compound; space group; functional; result; lab value
AgCd₂InSe₄; #121; HSE06 hybrid DFT; theoretical direct gap Eg^dir 1.19 eV; -
Ca₃Ge₃In₂O₁₂ garnet; -; r2SCANh; "theoretical direct gap Eg^dir 4.48 eV; mass per unit volume 5.08 g/cc; energy above the lowest-energy combination of other phases -55 meV/atom"; -
YPO4; P21/c; HSE06 hybrid DFT; "theoretical direct gap Eg^dir 7.63 eV; theoretical band gap with SOC 7.62 eV"; YPO4 (I41/amd): optical gap 8.55 eV (powder, 7 K, exciton peak in VUV luminescence excitation spectrum)
CaSn₄Te₅; #139; HSE06 hybrid DFT; "theoretical direct gap Eg^dir 0.53 eV; theoretical band gap with SOC 0.32 eV"; -
H₄S₅Sr₃; #164; HSE06 hybrid DFT; "theoretical direct gap Eg^dir 4.54 eV; theoretical band gap with SOC 4.09 eV"; -
HfO₅Te; #14; HSE06 hybrid DFT; theoretical direct gap Eg^dir 4.16 eV; -
Ga2O3; Pbcn; r2SCAN meta-GGA; theoretical direct gap Eg^dir 3.42 eV; Ga2O3 (β, monoclinic, C2/m): smallest direct gap 4.76 eV
HgLi₂SiTe₄; #121; r2SCAN meta-GGA; theoretical direct gap Eg^dir 1.16 eV; -
O₉Ta₂Zn₄; #165; HSE06 hybrid DFT; "theoretical direct gap Eg^dir 4.88 eV; theoretical band gap with SOC 4.77 eV"; -
MoOF3; Cmcm; r2SCAN meta-GGA; theoretical direct gap Eg^dir 0.24 eV; -
HgMg₃Te₄; #215; r2SCAN0; "theoretical direct gap Eg^dir 2.85 eV; theoretical band gap with SOC 2.56 eV; mass per unit volume 4.83 g/cc; energy above the lowest-energy combination of other phases 8 meV/atom"; -
Cu₂Se₂SiTe₂Zn; #1; HSE06 hybrid DFT; "theoretical direct gap Eg^dir 1.72 eV; theoretical band gap with SOC 1.60 eV; mass per unit volume 5.45 g/cc; energy above the lowest-energy combination of other phases 11 meV/atom"; -
chalcopyrite lithium indium diselenide; #122; HSE06+D3; "theoretical direct gap Eg^dir 2.72 eV; theoretical band gap with SOC 2.59 eV; mass per unit volume 4.70 g/cc; energy above the lowest-energy combination of other phases -46 meV/atom"; "LiInSe2 (Pna21): band gap 2.83 eV (298 K); LiInSe2 (orthorhombic, Pna21): band gap 2.86 eV (direct), density 4.47 g/cm³"
SeTe; #1; HSE06 hybrid DFT; "theoretical direct gap Eg^dir 0.72 eV; theoretical band gap with SOC 0.54 eV"; Se0.5Te0.5 (alloy, P3121): optical gap 0.75 eV (approximate, nominal composition, optical absorption)
Pb₄S₅Sn; #139; r2SCANh; "theoretical direct gap Eg^dir 0.54 eV; mass per unit volume 7.04 g/cc; energy above the lowest-energy combination of other phases 30 meV/atom"; -
As₂S₅Tl₄; #8; r2SCAN+rVV10; theoretical direct gap Eg^dir 1.56 eV; -
Ag₂CdS₃SeSi; #7; HSE06 hybrid DFT; theoretical direct gap Eg^dir 2.41 eV; -
BeCu₂SiTe₄; #121; HSE06 hybrid DFT; theoretical direct gap Eg^dir 1.06 eV; -
Au₃Rb₃Sb₂; #166; HSE06 hybrid DFT; theoretical direct gap Eg^dir 1.69 eV; -
Ba₄O₉Ta₂; #176; r2SCANh; "theoretical direct gap Eg^dir 5.43 eV; mass per unit volume 6.62 g/cc; energy above the lowest-energy combination of other phases -16 meV/atom"; -
VSiO3; C2/c; r2SCAN+U; theoretical direct gap Eg^dir 2.58 eV; -
Al₂SiTe; #122; HSE06 hybrid DFT; theoretical direct gap Eg^dir 1.59 eV; -
Ruddlesden–Popper O₇Sn₂Sr₃; #36; HSE06 hybrid DFT; theoretical direct gap Eg^dir 4.26 eV; -
gamma-lithium thiophosphate; -; r2SCAN+rVV10; theoretical direct gap Eg^dir 3.11 eV; -
Bi4SnTe7; P-3m1; HSE06 hybrid DFT; "theoretical direct gap Eg^dir 0.81 eV; theoretical band gap with SOC 0.00 eV"; -
In₂S₄Sc; #12; HSE06 hybrid DFT; "theoretical direct gap Eg^dir 2.70 eV; theoretical band gap with SOC 2.46 eV"; -
Bi2O2(C4O4); C2/m; HSE06 hybrid DFT; theoretical direct gap Eg^dir 3.81 eV; -
Cd4ZnTe5; I-4; HSE06 hybrid DFT; theoretical direct gap Eg^dir 1.63 eV; Cd0.8Zn0.2Te (alloy, F-43m): optical gap 1.57 eV (300 K, transmission cut-on energy, optical transmission)
NaAuF4; I4/mcm; PBE0; "theoretical direct gap Eg^dir 5.24 eV; mass per unit volume 5.70 g/cc; energy above the lowest-energy combination of other phases -85 meV/atom"; density 5.88 g/cm³ (KBrF4 type, powder, X-ray density)
β-iron(II) molybdate; #12; r2SCAN+U; theoretical direct gap Eg^dir 1.80 eV; -
Mg₃MoO₆; #148; HSE06 hybrid DFT; theoretical direct gap Eg^dir 3.96 eV; -
barium nickel fluoride (BaNiF₄); #36; r2SCAN+U; theoretical direct gap Eg^dir 5.00 eV; -